Simulation summary

| Compound | Symmetry | Functional | Result | experiment |
|---|---|---|---|---|
| SrInSn3 | Pnma, #62 | DFT (r2SCAN) | states at the Fermi level per eV per atom of its element (Sr 4d) 0.30; states at the Fermi level per eV per atom of its element (In 5s) 0.16; states at the Fermi level per eV per atom of its element (In 5p) 0.24; states at the Fermi level per eV per atom of its element (Sn 5s) 0.10; states at the Fermi level per eV per atom of its element (Sn 5p) 0.44 | - |
| Mn9Fe4O24 | Cm, #8 | r²SCAN+U | nearest neighbours (Mn–O) 1.82 Å; nearest neighbours (Fe–O) 1.87 Å | - |
| K3Bi2TiTe6 | C2/m | r²SCAN+rVV10 | electron density of states mass 1.8 m_e; effective density of conduction states at 300 K 6.3e+19 per cm³; distance to the next conduction band of its spin 0.10 eV; distance to the conduction bottom of the other spin 0.54 eV; hole mass 1.0 m_e; hole density of states mass 1.3 m_e | - |
| Ca2Ni7 | R-3m, #166 | DFT (r2SCAN) | electrons per atom (filled shells, Ni 3d) 8.9; band centre from the Fermi level (filled shells, Ni 3d) -1.87 eV | - |
| Mn5Ru3 | Cmmm, #65 | DFT (r2SCAN) | bulk modulus 158 GPa | - |
| Ba2IrO4 | P21/c | DFT (r2SCAN) | nearest neighbours (Ir–O) 1.89 Å; nearest neighbours (Ba–O) 2.59 Å | - |
| Ba3VO6 | Cmc21, #36 | DFT (r2SCAN) | hole mass (along c) 1.5 m_e | - |
| C14H18O4 | P21, #4 | r²SCAN+rVV10 | electron mass (along b) 3.5 m_e; electron mass (normal to the ab plane) 4.6 m_e; electron mass (along a) 11 m_e | - |
| ZrCuGa | P63/mmc, #194 | DFT (r2SCAN) | plasma frequency 3.18 eV; rms Fermi velocity 5.40 ×10⁵ m/s; resistivity times mean free path 27.8 ×10⁻¹⁶ Ω m²; lowest plasma frequency 2.86 eV; highest plasma frequency 3.33 eV; resistivity times mean free path along best axis 25.6 ×10⁻¹⁶ Ω m² | - |
| BaPd4CuSb2 | R-3m, #166 | DFT (r2SCAN) | nearest neighbours (Pd–Cu) 2.50 Å; nearest neighbours (Pd–Sb) 2.62 Å; nearest neighbours (Ba–Pd) 3.45 Å | - |
| Sr2Mg5Si3 | P4mm, #99 | DFT (r2SCAN) | bulk modulus 48 GPa | - |
| Zr3NiSb7 | Pnma, #62 | DFT (r2SCAN) | states at the Fermi level per eV per atom of its element (Zr 4d) 0.44; states at the Fermi level per eV per atom of its element (Ni 3d) 0.20; states at the Fermi level per eV per atom of its element (Sb 5s) 0.017; states at the Fermi level per eV per atom of its element (Sb 5p) 0.17 | - |
| PdSb4 | P21/c, #14 | r²SCAN+rVV10 | calculated band gap 0.00 eV | - |
| LaGaO3 | P4/mbm | DFT (r2SCAN) | gap slope with pressure 1.9 meV/GPa; calculated gap slope with log volume -0.37 eV; hydrostatic bulk modulus 193 GPa | LaGaO3 (Pnma): bulk modulus = 172 GPa (isothermal equation of state from diffraction to 2.2 GPa) |
| NbRuPd | C2/m, #12 | DFT (r2SCAN) | quadrupole coupling size (Ru) 98.9 MHz; highest NQR line (Ru) 29.6 MHz | - |
| Fe3Rh2 | I4/mmm | DFT (r2SCAN) | field gradient Vzz (Rh) 1.10 ×10²¹ V/m²; field gradient's asymmetry (Rh) 0.00 | - |